Q: What does PBE give for Al1 As2 Ga3 Sb2 (P3m1)?
A: The cell volume per atom is 26.8 Å³ per atom.

Task: estimate the PBEsol result for ZrW3Si4 (Pmm2).
Answer: DOS near E_F (about ±0.2 eV) 0.424 states/eV per atom

Task: estimate the MACE-MPA-0 (machine-learned potential) result for Cu1 La1 Mn1 (Imma) (remark: not the ground state; without LO-TO splitting).
Answer: highest Γ-point phonon frequency 176 cm-1

Q: What does PET-OMat-S (machine-learned potential) give for MnHg3 (P4/mmm)?
A: The cell volume per atom is 21.5 Å³ per atom.

Q: What does PBE give for a 2D form of Ga1 In1 Te2 (remark: doubtful)?
A: The electron affinity (EA) is 4.21 eV.

Q: What does PBE give for ZrTaGe2 (Pmm2) (-0.8% uniaxial strain along [010])?
A: The theoretical band gap is 0.00 eV.

Task: estimate the PBE result for Ba2 O6 Sn1 Ti1 (Fm-3m).
Answer: static dielectric constant ε_0 37.0

Q: What does PBE give for Cu4 In1 V1 (P6₃mc)?
A: The magnetic moment is 0.43 μB per atom.

Q: What does PBE give for trigonal Te (P3₁21) ((0001) biaxial strain, ε_∥ = +2%, ε_⊥ = 0) (remark: without LO-TO splitting)?
A: The highest Γ-point phonon frequency is 132 cm-1.
In experiments on unstrained Te (P3221), the highest zone-centre phonon is 142 cm⁻¹ (Raman).

Q: What does r2SCAN give for Al5 As6 In1 (P31m)?
A: The frequency of the lowest Γ-point optical mode (negative values denote imaginary frequencies) is 66.85 cm-1, the direction-averaged optical dielectric constant is 8.674 and the directionally averaged long-wavelength refractive index is 2.945.

Q: What does PBEsol give for Ge5 Sn3 (P3m1) (+2.25% [11-20] uniaxial strain)?
A: The average transverse strain is -0.651 %.

Task: estimate the PBEsol result for a 2D form of Ni1 Se1 (biaxially strained in plane by +1%).
Answer: DOS near E_F (about ±0.2 eV) 1.230 states/eV per atom, E_strained − E_unstrained 0.460 meV per atom and average in-plane stress (tensile positive) 0.364 N/m

Task: estimate the r2SCAN result for Ge6 Si5 Sn1 (Pm) (+1.6% [100] uniaxial strain).
Answer: cell volume per atom 22.6 Å³ per atom

Q: What does LDA give for VMoSSe3 (P3m1) (on the lattice of WMoSSe3) (remark: doubtful)?
A: The DOS near E_F (about ±0.2 eV) is 0.485 states/eV per atom, the spin polarization near the Fermi level is -5.39 % and the largest local spin magnetic moment μ_spin is 0.274 μ_B.

Task: estimate the LDA result for Co3 Lu1 P2 (P6/mmm).
Answer: theoretical band gap 0.00 eV

Q: What does SevenNet-0+D3(BJ) (machine-learned potential) give for Ba2 O6 Ti1 Zr1 (Pmm2) (biaxially strained by -1% in the (001) plane)?
A: The E_strained − E_unstrained is 2.765 meV per atom and the average of the two in-plane principal stresses (tension taken as positive) is -3.154 GPa.

Q: What does LDA give for buetschliite (K₂CaC₂O₆) ((0001) biaxial strain, ε_∥ = -1.5%, ε_⊥ = 0)?
A: The reciprocal of the direction-averaged inverse hole effective mass is 1.917 m₀, the E_strained − E_unstrained is 3.699 meV per atom and the average of the two in-plane principal stresses (tension taken as positive) is -3.174 GPa.

Task: estimate the PBE+D3(BJ) result for zincblende BP.
Answer: direction-averaged optical dielectric constant 9.149
When it is measured, the electronic permittivity is 8.6 (zincblende).

Task: estimate the r2SCAN result for wurtzite CdS (remark: without LO-TO splitting).
Answer: highest Γ-point phonon frequency 295 cm-1
As measured, CdS (F-43m) has a highest zone-centre phonon of 246 cm⁻¹ (film, 4.1 nm, 100 K, in situ resonant Raman).

Q: What does PBEsol give for Al2 Co1 Pt1 (P4/mmm)?
A: The DOS near E_F (about ±0.2 eV) is 0.360 states/eV per atom, the mean Fermi velocity ⟨v_F⟩ is 6.201 10⁵ m/s, the spin polarization near the Fermi level is 16.09 % and the largest local spin magnetic moment μ_spin is 0.760 μ_B.

Q: What does PBEsol give for Bi1 Mg3 Sb1 (P3m1) (biaxially strained by +1.6% in the (0001) plane)?
A: The E_strained − E_unstrained is 3.784 meV per atom and the average of the two in-plane principal stresses (tension taken as positive) is 1.359 GPa.

Task: estimate the LDA result for Ba1 O1 Se1 Sr1 (P4/mmm) (with the lattice vectors of BaSrOS) (remark: doubtful).
Answer: CBM effective mass 0.33 m₀

Task: estimate the LDA result for MoCo2B4 (Immm).
Answer: cell volume per atom 7.9 Å³ per atom
When MoCo2B4 (Immm) is measured, the volume is 8.34 Å³/atom (diffraction).

Task: estimate the r2SCAN result for Al2 Ga1 N4 Y1 (P-42m).
Answer: theoretical smallest valence-to-conduction band gap at the same k-point 3.064 eV